DFT results

crystal  symmetry  system  theory  remark  result  experimental value
gas-phase dissociation Mo(MeCp)(CO) → Mo(MeCp) + CO  -  -  ωB97M-V//ωB97X-D3(BJ)  not checked against measurements; a ground state's spin is unsure  ΔE_diss(0 K) 2.13 eV  -
nitrogen incorporated in place of oxygen in an amorphous Ga-Zn-O network (Ga-to-Zn ratio of 1 to 5)  -  at an O site originally bonded to Ga at 1.81 Å, Zn at 1.86 Å, Zn at 1.92 Å  DFT-r2SCAN  a learned potential made the glass; not checked against measurements, and a related check on crystals missed; a single hole may be bound too weakly; one site in one model; includes a lasting rearrangement of the glass  effective correlation energy U_eff 0.04 eV  -
t-ZrO2 (space group P42/nmc) co-doped with 6.25% La and 3.12% Ce on cation sites plus 1.56% compensating V_O per O site  -  stress-free, one quasi-random Zr29La2CeO63 cell  HSE06 on r2SCAN+rVV10 geometries  not checked against measurements  offset of the highest occupied level from that of the polar Pca2_1 phase, aligned at the anions -0.12 eV; lowest unoccupied level relative to that of the polar Pca21 phase, aligned at the anions -0.10 eV  -
GaN(0001) with an overlayer of HfO2  -  mean line of the regular Hf atoms inside the amorphous HfO2 in a stack  PBEsol on HSE06 geometries  one small model of the interface; the frozen core made Hf's shifts 21% too large in test molecules  standard deviation of the initial-state Hf 4f core-level shift across atoms 0.31 eV  -
F-doped SnO2 (P42/mnm, 2.08% of O sites substituted, 1.1×10²¹ cm⁻³)  -  periodic array of neutral dopants, at the undoped r2SCAN lattice, no spin-orbit coupling  DFT-r2SCAN  not checked against measurements  number of free electrons per dopant atom 1  -
MoF3  R-3c  -  rev-vdW-DF2  has imaginary modes; open d shells are described poorly without a U  atomic volume 14.1 A^3/atom  volume = 14.10 Å³/atom (diffraction)
the reaction Al(C2H5)3Br* → Al(C2H5)3* + Br* on Al/Sc-terminated Al3Sc(111)  -  -  RPBE//rev-vdW-DF2  no saddle was found on the path  E_max(proposed path) − E(adsorbed reactant) 0.05 eV  -
CNH(a) → CN(a) + H(a) on the W(110) facet  -  -  harmonic transition-state theory on optB88-vdW//rev-vdW-DF2  the same calculation in rev-vdW-DF2 missed its lab check on barriers  200 °C forward rate constant, log10(k/s⁻¹) 4.2; 300 °C forward rate constant, log10(k/s⁻¹) 5.8; 400 °C forward rate constant, log10(k/s⁻¹) 6.9; base-10 logarithm of the per-site reverse rate constant in s⁻¹ at 300 °C and unit coverages -2.2  -